DFT results

Task: estimate the HSE06@PBE result for Cd3S2Se (space group I-4m2, tetragonal).
Answer: calculated smallest direct gap 1.771 eV

Task: estimate the MEAM (force field) result for CrFe4 (space group C2/m, monoclinic) (+3.6% uniaxial strain parallel to [001]).
Answer: energy relative to the unstrained cell 12.06 meV/atom and uniaxial stress, positive in tension 8.756 GPa

Q: What does DFT-PBE give for Nd3Mn6Al2 (space group I-42m, tetragonal)?
A: The lattice constant a is 9.396 Å and the lattice constant c is 9.463 Å.

Task: estimate the r2SCAN+rVV10 result for VNbCN (space group R3m, rhombohedral) (biaxially strained by -1.6% in the (0001) plane).
Answer: density of states within about 0.2 eV of the Fermi level 0.405 states/eV per atom and mean Fermi velocity 4.806 10⁵ m/s

Task: estimate the DFT-PBE result for Li2CdSiTe4 (space group I-4, tetragonal) (+4.5% [100]/[001] shear strain).
Answer: hole mass (harmonic mean over directions) 0.421 m_e, energy relative to the unstrained cell 3.119 meV/atom and shear stress 0.702 GPa

Q: What does MACE-MPA-0 (machine-learned potential) give for a nanosheet of niobium(IV) selenide (uniaxial ΔL/L0 = +1% along the in-plane direction orthogonal to a shortest lattice vector)?
A: The energy relative to the unstrained cell is 0.737 meV/atom and the uniaxial stress, positive in tension is 0.669 N/m.

Q: What does rVV10 give for VSnAs2Cl2 (space group P2/m, monoclinic) (at 1.5 gigapascals)?
A: The calculated band gap is 0.00 eV.

Q: What does DFT-PBEsol give for ordered Hf0.5Zr0.5O2 (space group Pmmm, orthorhombic)?
A: The hole mass (harmonic mean over directions) is 1.948 m_e.

Task: estimate the rigid-ion Morse (force field) result for Li2NiZrO4 (space group C2/m, monoclinic) (-1.6% uniaxial strain parallel to [010]).
Answer: volume 10.1 Å³/atom

Task: estimate the DFT-PBE result for PdNi5 (space group R32, rhombohedral) (FM state).
Answer: energy of formation 0.06 eV/atom

Q: What does DFT-PBEsol give for nickel tantalate (space group P-1, triclinic) (biaxially strained by +1% in the (001) plane)?
A: The longest distance from Ta to its first shell of neighbours is 2.291 Å and the strain normal to the (001) plane is -0.768 %.

Task: estimate the DFT-PBE result for KTlBr2 (space group P-3m1, trigonal).
Answer: energy of formation -1.38 eV/atom

Experiment gives PtSe2 (layered, P-3m1) a C33 of 31.8 GPa (film, low-frequency Raman and coherent phonon spectroscopy).
Task: estimate the PBE+D3(BJ) result for 1T-platinum(IV) selenide (space group P-3m1, trigonal).
Answer: elastic constant C33 62.02 GPa and elastic constant C44 45.94 GPa

Task: estimate the MACE-MPA-0 (machine-learned potential) result for CaCo2PAs (space group I4mm, tetragonal) (remark: doubtful: it relaxed to a cell whose proportions differ from the given one's by over 8%; without LO-TO splitting).
Answer: top optical phonon 336 cm-1

Task: estimate the revPBE result for BaSnF6 (space group R-3).
Answer: calculated smallest direct gap 5.730 eV

Task: estimate the PBE0@PBE result for barium dichloride (space group Fm-3m, cubic) (with the lattice vectors of SrCl2).
Answer: calculated smallest direct gap 7.725 eV

Task: estimate the DFT (LDA) result for ordered MoS1.5Te0.5 (space group P3m1, trigonal).
Answer: volume 18.6 Å³/atom

Task: estimate the DFT-PBE result for Er2V2Ti2Si5 (space group Ibam, orthorhombic).
Answer: volume 16.7 Å³/atom

Task: estimate the DFT-PBEsol result for TiMoCN (space group P3m1) (on the lattice of ZrMoCN).
Answer: density of states within about 0.2 eV of the Fermi level 0.986 states/eV per atom and mean Fermi velocity 2.264 10⁵ m/s

Task: estimate the DFT-PBEsol result for GaBP2 (space group P3m1, trigonal) (remark: doubtful: the gap is so narrow that the bands may be inverted).
Answer: mean electron mass 0.32 m_e

Q: What does DFT-PBEsol give for InGaO3 (space group R3c)?
A: The mean electron mass is 0.18 m_e.

Task: estimate the DFT (r2SCAN) result for LiFeP (space group P4/nmm, tetragonal) (+3% uniaxial strain parallel to [001]) (remark: without LO-TO splitting).
Answer: top optical phonon 418 cm-1

Task: estimate the DFT-PBEsol result for FeCu3 (space group P4/mmm, tetragonal).
Answer: volume 11.5 Å³/atom

Measurements on YScO3 (phase not stated) find a band gap of 5.8 eV (film, co-sputtered on Ge).
Q: What does DFT-PBE give for YScO3 (space group P3m1) (on the lattice of LaScO3)?
A: The calculated band gap is 3.30 eV.